Formula & Symmetry & Method & Remark & Result & measured \\
\hline
VFeRuSi & F-43m & r2SCAN & - & imaginary dielectric function ε$_2$ (interband only) at 0.5 eV 43; imaginary dielectric function ε$_2$ (interband only) at 0.75 eV 28; imaginary dielectric function ε$_2$ (interband only) at 1 eV 34; imaginary dielectric function ε$_2$ (interband only) at 1.25 eV 28; imaginary dielectric function ε$_2$ (interband only) at 1.5 eV 28; imaginary dielectric function ε$_2$ (interband only) at 2 eV 27 & - \\
Tl$_2$Zn$_2$CrSe$_4$ & C2/m & r2SCAN+rVV10 & - & effective mass of electrons at an angle of 22° to the normal of the ab plane 0.36 mₑ; electron effective mass m$_e$* along the b direction 0.41 mₑ; effective electron mass m*$_e$ (∥ [10$\bar{1}$]) 1.3 mₑ & - \\
Zr$_3$NiRh$_2$Ga$_3$ & P$\bar{6}$2m & r2SCAN & - & Ga 4s orbital occupancy per atom 1.2; occupied Ga 4s band centre relative to E$_F$ -6.82 eV; Ga 4p orbital occupancy per atom 2.4; occupied Ga 4p band centre relative to E$_F$ -2.89 eV & - \\
GaSiF$_5$ & Immm & r2SCAN & elastically unstable & mass density 2.95 g/cm^3 & - \\
HgCdO$_2$ & C2/m & r2SCAN + SOC & - & spin-orbit-induced spin splitting in the valence band 0.00 meV; VB spin-splitting coefficient α 0.00 eV Å; conduction band spin-splitting energy 0.00 meV; conduction-band spin-splitting coefficient α 0.00 eV Å & - \\
La$_2$PI$_2$ & P$\bar{3}$m1 & r2SCAN+rVV10 & - & imaginary dielectric function ε$_2$ (interband only) at 3 eV 3.5; imaginary dielectric function ε$_2$ (interband only) at 5 eV 5.7 & - \\
Rb$_6$AsP & P$\bar{6}$m2 & r2SCAN+rVV10 & - & Rb 4p orbital occupancy per atom 6.0; normalized first moment of the occupied Rb 4p projected density of states about the VBM -12.38 eV; As 4s orbital occupancy per atom 1.8; normalized first moment of the occupied As 4s projected density of states about the VBM -8.49 eV; As 4p orbital occupancy per atom 4.8; normalized first moment of the occupied As 4p projected density of states about the VBM -0.43 eV & - \\
SrSiN$_2$ & C2/c & HSE06 & - & calculated band-gap energy 3.62 eV & SrSiN2 (P21/c): band gap 4.2 eV (powder, diffuse reflectance) \\
LaNiSi & I4$_1$md & r2SCAN & - & La 5d PDOS at E$_F$ (states/eV/La atom) 0.75; La 4f PDOS at E$_F$ (states/eV/La atom) 0.088; Ni 3d PDOS at E$_F$ (states/eV/Ni atom) 0.68; Si 3p PDOS at E$_F$ (states/eV/Si atom) 0.74 & - \\
LuCd$_2$ & P6/mmm & r2SCAN & - & maximum ρλ over the transport axes 13.2 ×10⁻¹⁶ Ω m² & - \\
Ca$_3$Pt$_2$Ga$_9$ & Immm & r2SCAN & - & Pt 5d orbital occupancy per atom 9.0; occupied Pt 5d band centre relative to E$_F$ -3.71 eV; Ga 4s orbital occupancy per atom 1.1; occupied Ga 4s band centre relative to E$_F$ -6.72 eV; Ga 4p orbital occupancy per atom 2.4; occupied Ga 4p band centre relative to E$_F$ -3.42 eV & - \\
Ba$_2$TeO$_5$ & C2/c & r2SCAN & - & splitting of the top two valence bands 0.00 eV & - \\
tantalum disilicide & I4/mmm & r2SCAN & - & mean Bader basin volume V$_{Bader}$ of Ta 13.9 Å3; mean Bader basin volume V$_{Bader}$ of Si 14.8 Å3 & - \\
BaAg$_2$GeSeS$_3$ & Cm & HSE06 & - & calculated band-gap energy 1.44 eV & - \\
ZrTiRh & Imma & r2SCAN & - & reflectance (λ = 450 nm) 53 %; reflectance (λ = 550 nm) 58 %; reflectance (λ = 633 nm) 58 %; reflectance (λ = 650 nm) 59 % & - \\
Ag$_2$HgSn$_2$Br$_6$ & P$\bar{1}$ & r2SCAN+rVV10 & - & mean Bader basin volume V$_{Bader}$ of Ag 20.4 Å3; mean Bader basin volume V$_{Bader}$ of Hg 32.0 Å3; mean Bader basin volume V$_{Bader}$ of Sn 24.2 Å3; mean Bader basin volume V$_{Bader}$ of Br 32.9 Å3 & - \\